Simulation summary

With r2SCAN+rVV10, we obtain for VPo₂ (C2/m) a net magnetic moment of 0.00 μB per atom. Calculations on wurtz-stannite CdCu₂SiS₄ with HSE yield a theoretical least direct gap of 2.38 eV. In experiments on it, the optical gap is 2.52 eV (at an unstated temperature, by diffuse reflectance spectroscopy). Calculations on Ga4AlN5 (Cmc21) with HSE yield a theoretical least direct gap of 3.72 eV and a theoretical band gap with spin-orbit coupling of 3.71 eV. When Al0.2Ga0.8N (alloy, P63mc) is measured, the optical gap is 3.88 eV (film, n-type, on sapphire, from transmission cut-off near 320 nm, nominal composition, optical transmission). When Al0.2Ga0.8N (alloy, wurtzite, P63mc) is measured, the band gap is 3.88 eV (film, 295 K, optical transmission). With r²SCAN, we obtain for InScMgSe₄ (Imma) an electronic permittivity by r2SCAN of 6.95. With r²SCAN, we obtain for AuRhGe₂ (P3̄m1) a bulk modulus of 135 GPa. Calculations on Ta₂Ba₂O₇ (Cmcm) with HSE yield a theoretical least direct gap of 4.42 eV and a theoretical band gap with spin-orbit coupling of 4.35 eV. With r2SCAN+rVV10, we obtain for InCsF₃ (Fm3̄m) a density of 5.00 g/cm³, an energy above competing phases of 49 meV/atom and a cohesive energy of 3.96 eV/atom. Calculations on the (201) surface of KBa24Sb6I29 (C2/m) with r²SCAN yield a surface energy of 0.12 J/m². With r²SCAN, we obtain for alpha-PbO2-type tin dioxide a volume of 11.9 Å³ per atom. In experiments on SnO2 (P42/mnm), the volume is 11.92 Å³/atom (diffraction). With r2SCAN+rVV10, we obtain for NbTi₁₇Ba₅CsSb₂₄ (Fmm2) a formation energy of -0.74 eV per atom. With r2SCANh, we obtain for B₁₃C₃N₁₂ (P3̄m1) a theoretical least direct gap of 2.22 eV, a density of 2.17 g/cm³ and an energy above competing phases of 38 meV/atom. Calculations on stannite CdAg₂GeSe₄ with r2SCAN+rVV10 yield a formation energy of -0.34 eV per atom. With G0W0 from r2SCAN, we obtain for MoWTaTlSe₆ (P6̄) a theoretical band gap by G0W0 of 1.32 eV. Calculations on the (010) surface of Ga4As2O9 (Pbam) with the study of adsorption in HSE06+D4 (starting from r2SCAN's structures) yield an adsorption energy of H by HSE06+D4 of 1.43 eV. With r2SCAN+rVV10, we obtain for ScMgCsSe₂S(010) (Cmcm) a semilocal ionisation energy of 3.40 eV and a semilocal electron affinity of 1.21 eV. Calculations on Co₄NaAs₁₂ (Im3̄) with r²SCAN yield a largest atomic moment of 0.25 μB, a magnetisation of 0.04 T, a size of the spin polarisation at Fermi level of 69 % and a lead of parallel spins over the best other order of 5.1 meV per magnetic atom. With r²SCAN, we obtain for Hf₅O₉S (P2₁/c) (face: (5 1 1)) a share of the equilibrium shape on {511} of 24 %. With r²SCAN, we obtain for Ru₂FeTa₄ (I4/mmm) (remark: the magnetic order is undecided) a net magnetic moment of 0.16 μB per atom. Calculations on ordered CsLaTa₁.₅Nb₀.₅O₇ (Cmm2) with HSE yield a volume of 15.8 Å³ per atom. With r²SCAN, we obtain for a dilute Cu solute in MoTaTi₂C₄ (I4̄m2) a heat of solution of Cu of 2.07 eV, a heat of solution of Cu at saturation of 2.07 eV, a change of volume by one atom of Cu of 9.0 Å³ and an excess of the heat at saturation over that from the element of 0.00 eV. Calculations on Y4CuAu3Si4 (P63/mmc) with r²SCAN yield a bulk modulus of 106 GPa. With r2SCAN, against HSE06's band edges, we obtain for phosphorus at the sulfur position in BeAgNaSiS₄ (I4̄) a defect's donor level, below the conduction-band bottom of 3.28 eV, a defect's acceptor level, above the valence-band top of 1.47 eV, a defect's deepest level, from the nearer band edge of 1.47 eV, a peak energy of the acceptor's emission of 2.07 eV and a defect's classical barrier to capture of 2.70 eV. With r²SCAN, we obtain for ScMo3N6 (P63/mcm) a net magnetic moment of 0.00 μB per atom. Calculations on GaIrRuTi (F4̄3m) with r²SCAN yield a shear modulus of 134 GPa and a Young's modulus of 340 GPa.